Computed values

* PbAu₂O₃(O₂) (space group P1̄): r2SCAN+rVV10 net spin moment 0.00 μB/atom
* TiNbVSn (space group P4/nmm): r2SCAN formation energy per atom -0.26 eV per atom
* SrNiPd₄ (space group P6̄m2), double counting: fixed, bands: r2scan, kelvin: 600: r2SCAN+DMFT at 600 K with a fixed double counting smaller of the magnetic-ion shares of the valence and conduction band edge states in DMFT, taken as 0 when no gap exists or a wide band sets it 0.00 %
* KNaTi₂Te₄ (space group P3̄m1), double counting: fixed, bands: r2scan, kelvin: 600: r2SCAN+DMFT at 600 K with a fixed double counting, paramagnetic computed paramagnetic-phase band gap from dynamical mean-field theory 0.0 eV, largest long-time local moment (z component, paramagnetic DMFT) 0.79 μB, largest instantaneous local magnetic moment along one axis from DMFT 1.61 μB
* LiSiPS (space group Pca2₁): r2SCAN volumetric mass density 2.10 g/cm^3, ΔE vs. competing phases -3 meV per atom, cohesive energy per atom 3.98 eV per atom
* MnTiN (space group P4/nmm): r2SCAN maximum atomic magnetic moment μ_max 2.98 μB, μ_0M 0.00 T, modulus of the electron spin polarization P(E_F) 0.00 %, lowest energy among non-FM spin configurations, referenced to FM -81 meV per magnetic atom
* Ag₃CuHf₂O₆ (space group P6₃): r2SCAN cell volume per atom 14.4 A^3/atom
* BaZrWN₄ (space group P2₁/m): r2SCAN formation energy per atom -1.23 eV per atom
* Ba₂Mn₃Sb₂O₂ (space group I4/mmm): r2SCAN maximum atomic magnetic moment μ_max 4.11 μB, μ_0M 0.00 T, modulus of the electron spin polarization P(E_F) 0.00 %, lowest energy among non-FM spin configurations, referenced to FM -238 meV per magnetic atom; vs measured: ordered moment 3.617 μB (tetragonal layered 2322-type, single crystal, for Mn, 6 K, single-crystal neutron diffraction)
* Li4BeSe3 (space group I41/a), (121) surface: r2SCAN specific surface energy 0.27 J/m²
* BaSrVWO₆ (0001) surface (space group R3̄): r2SCAN (remark: may be polar) specific surface energy 1.09 J/m²
* ZnNi₃O₄ (space group R3̄m): r2SCAN+U formation energy per atom -1.32 eV per atom
* Cs₇KTl₄Mn₄Br₁₂Cl₁₂ (space group C2): r2SCAN+rVV10 formation energy per atom -1.61 eV per atom
* Rb₃NiO₂ (space group P4₁2₁2): r2SCAN formation energy per atom -1.11 eV per atom
* BaFe4O7 (space group Pmmn): r2SCAN+U incompressibility 106 GPa
* LaCuSiTe₄ (space group Ama2): r2SCAN+rVV10 volumetric mass density 5.85 g/cm^3, ΔE vs. competing phases 53 meV per atom, cohesive energy per atom 4.02 eV per atom